Simulation summary

* monoclinic PuKCsCl₆ (#9): r2SCAN+U volume 32.3 Å³/atom
* tetragonal Ga₂Ni₂La (#129): r²SCAN volume 17.3 Å³/atom
* tetragonal Ti₃Mn₅Ca₈O₂₄ (#123): r2SCAN+U volume 10.8 Å³/atom
* tetragonal AuRhHf₄ (#123): r²SCAN volume 19.5 Å³/atom
* Cs2KInCl6 (Fm-3m): r2SCAN+rVV10 volume 32.0 Å³/atom
* trigonal LaSr₂Te₃ (#164): r2SCAN+rVV10 volume 35.6 Å³/atom
* La2Ni3CuAs4 (P-4m2): r²SCAN volume 17.3 Å³/atom
* monoclinic Ba₂GeAsP (#11): r2SCAN+rVV10 volume 30.6 Å³/atom
* MgPd2Al (P4/mmm): r²SCAN volume 14.8 Å³/atom
* orthorhombic Na₇O₂I₃ (#65): r2SCAN+rVV10 volume 23.2 Å³/atom
* monoclinic CoWP (#11): r²SCAN volume 12.0 Å³/atom
* LaPd8Cu4 (I4/mmm): r²SCAN volume 15.2 Å³/atom
* rhombohedral Rh₄MnSc₃ (#166): r²SCAN volume 15.9 Å³/atom
* orthorhombic AlTlRb₂Sb₂ (#72): r2SCAN+rVV10 volume 35.8 Å³/atom
* monoclinic NaSnCO₇P (#11): r²SCAN volume 13.5 Å³/atom
* tetragonal FeCrLaC₂ (#119): r²SCAN volume 13.0 Å³/atom
* orthorhombic SrCuVO₅H (#19): r2SCAN+U volume 11.9 Å³/atom
* Cs3TaCl7 (P4/mbm): r2SCAN+rVV10 volume 32.6 Å³/atom
* orthorhombic AlFe (#65): r²SCAN volume 12.8 Å³/atom; vs observed: AlFe (Pm-3m): volume 12.32 Å³/atom (diffraction)
* rhombohedral Zr₂PTe₂ (#166): r2SCAN+rVV10 volume 25.2 Å³/atom
* triclinic C₂₆H₁₈Br₄CuN₄O₂ (#2): r2SCAN+rVV10 volume 11.3 Å³/atom
* Ba2PdPuO6 (R-3): r2SCAN+U volume 14.8 Å³/atom
* orthorhombic AuY₄S₃ (#65): r²SCAN volume 22.4 Å³/atom
* hexagonal LaBaSi₄N₇ (#186): r²SCAN volume 12.8 Å³/atom